{"compound": "ZnCdMg2S4", "space_group": "R3m", "method": "r2SCAN", "static dielectric constant ε_0": 29.6}
{"compound": "Bi2Ca2Ba", "space_group": "P-3m1", "method": "LDA", "formation energy [eV/atom]": -0.98}
{"compound": "LaHBrI", "space_group": "P63mc", "method": "vdW-DF3-opt1", "lowest zone-centre optic mode frequency (negative when imaginary) [cm⁻¹]": 18.09}
{"compound": "CdTa2O6 (cadmium metatantalate)", "space_group": "C2/m", "method": "HSE06", "remark": "doubtful", "m_e* [m_0]": 0.89}
{"compound": "AlZnPSe", "space_group": "R3m", "method": "LDA", "lowest zone-centre optic mode frequency (negative when imaginary) [cm⁻¹]": 79.44}
{"compound": "Mn2EuP2", "space_group": "P-3m1", "method": "PET-OMat-S (machine-learned potential)", "formation energy [eV/atom]": -0.78}
{"compound": "NaAsS2", "space_group": "R-3m", "method": "vdW-DF-cx", "m_e* [m_0]": 0.21}
{"compound": "Cu2BaGeS4", "space_group": "P3121", "system": "at 1 GPa", "method": "r2SCAN", "atomic volume [A^3/atom]": 21.3, "observed": "Cu2BaGeS4 (P31) at ambient pressure: volume 21.65 Å³/atom (diffraction)"}